Formula & Space group & Case & Functional & Remark & Result & expt. \\
\hline
L12 LaPd3 & No. 221 & - & rVV10 & - & enthalpy of formation -0.8 eV/atom & - \\
beta-tungstia & No. 60 & -1% biaxial strain in the (001) plane & GGA-PBEsol & - & atomic volume 13 Å^3/atom & unstrained WO3 (P21/c): volume = 13.22 Å³/atom (diffraction) \\
PbCdSn2S4 & P2/m & - & r²SCAN & - & atomic volume 24 Å^3/atom & - \\
MgVO3 & No. 148 & no spin & r2SCAN+D3(BJ)-ATM & - & atomic volume 10 Å^3/atom & MgVO3 (Cmmm): volume = 13.88 Å³/atom (diffraction) \\
aluminium (Al) & No. 223 & - & LDA & - & calculated bandgap energy 0.0 eV & Al (phase not stated): band gap = 0 eV (a metal, no gap) \\
Sc2STe2 & No. 8 & - & MACE-MPA-0+D3(BJ) (machine-learned potential) & - & frequency of the lowest Γ-point optical mode (negative values denote imaginary frequencies) 44.49 cm⁻¹ & - \\
La2Rh4FeSb3 & No. 115 & on the lattice of La2Rh4FeAs3 & PET-OMat-S (machine-learned potential) & - & elastic stiffness c44 61.18 GPa; Poisson's ratio from the Hill-averaged bulk and shear moduli 0.385; aggregate compressional wave velocity VP 5.215 km s⁻¹; polycrystalline shear wave velocity 2.257 km s⁻¹; Debye temperature derived from elastic moduli 287.2 K & - \\
SiGe & No. 187 & -0.75% biaxial strain in the (10-10) plane & PET-MAD-S 1.6 (machine-learned potential) & - & strain energy 1.110 meV per atom; direction-averaged in-plane stress σip (positive for tension) -1.199 GPa & - \\
TiRh2Al & No. 225 & - & LDA & - & atomic volume 14 Å^3/atom & - \\
MnFe5CoNi & No. 71 & -3% biaxial strain in the (001) plane & PBEsol+DMFT & - & max. long-lived d moment (PM state) 1.979 μ_B; largest instantaneous d-shell magnetic moment 2.720 μ_B & - \\
Ba2ScAuO6 & Fm-3m & - & GGA-PBEsol & doubtful & electron effective mass 0.49 m₀ & - \\
C4H3BrN2 & P21/c & at 3 GPa & DD-r2SCANH & - & calculated bandgap energy 5.4 eV & - \\
In3Al5P6As2 & No. 160 & - & r²SCAN & doubtful: it includes the strain energy of another functional's geometry & enthalpy of formation -0.5 eV/atom & - \\
AgBC4As4 & No. 215 & - & r²SCAN & - & onset energy of strong light absorption (abs. coeff. 10/μm) 2.952 eV; reflectance at 589 nm 17.62 %; index of refraction at 589 nm 2.447; extinction coefficient k at 589 nm 0.000; index of refraction at 193 nm 1.464; extinction coefficient k at 193 nm 0.529 & - \\
Rb2VBr2I4 & No. 139 & - & GGA-PBEsol & without LO-TO splitting & highest phonon wavenumber at q = 0 (without LO–TO splitting) 286 cm⁻¹ & - \\
Hg3Mg5S7Se & No. 156 & +2% biaxial strain in the (0001) plane, other dimensions held & LDA & - & reciprocal of the direction-averaged inverse hole effective mass 0.356 m₀ & - \\